Calculated properties

According to PBEsol, TaVNb2C2N2 (Pm) ((1,1) superlattice) has a mean Ta–neighbor distance (6 nearest neighbors) of 2.197 Å and a mean V–neighbor distance (6 nearest neighbors) of 2.153 Å.
At the LDA level, Si2N2O (Cmc2_1) shows an a-axis length of 8.896 Å, a cell length b of 5.494 Å, a lattice parameter c of 4.846 Å, a density of 2.810 g/cm³, a nearest-neighbor distance averaged over all atoms of 1.667 Å and a mean Si–neighbor distance (4 nearest neighbors) of 1.700 Å. Experimentally, it has a = 8.891, b = 5.478, c = 4.83 Å (diffraction, on the paper's own axes) and a density of 2.84 g/cm³ (sinoite).
According to PBEsol, Ga6P5As (Cm) (remark: doubtful) has a CBM effective mass of 0.32 m_0.
At the PBEsol level, NiRuSi4 (P4/nmm) ((2,2) superlattice) shows an E_f of -0.42 eV atom⁻¹.
According to AM05, Ag2TaNbO6 (R-3) ((1,1) superlattice) (remark: doubtful: it includes the strain energy of another functional's geometry) has an E_f of -1.94 eV atom⁻¹.
According to PET-OMat-S (machine-learned potential), MnFeCo2Pt2Ni2 (Pmmm) ((2,2) superlattice) has an E_f of -0.16 eV atom⁻¹.
According to PBE, CoB (Cmcm) has an E_f of -0.38 eV atom⁻¹.
According to r2SCAN, CdZnSeS (Pmm2) ((1,1) superlattice) has a hole effective mass mh* harmonically averaged over directions of 0.314 m_0.
At the PET-OMat-S (machine-learned potential) level, Ga4PAsBiSb (Cm) ((1,1) superlattice) shows a VRH shear modulus G of 28.42 GPa, an aggregate Young's modulus Y (VRH) of 71.43 GPa, a highest Γ-point phonon frequency of the simulation cell of 322.4 cm^-1, a Hill-averaged Poisson ratio of 0.257, a speed of sound (longitudinal, polycrystalline) of 3.969 km/s and a vt (polycrystal) of 2.270 km/s.
At the SCAN level, a 2D form of TiSe2 (two monolayers in the same orientation, selenium above titanium) shows a calculated VBM–CBM gap of 0.00 eV.
At the HSE06@PBE level, a 2D form of Tl2O (bilayer, 180° twist, Tl on top of Tl) shows a calculated direct gap Eg,dir of 1.111 eV.
At the r2SCAN+D4 level, a 2D form of MgCl2 shows a valence band maximum below the vacuum level of 8.63 eV.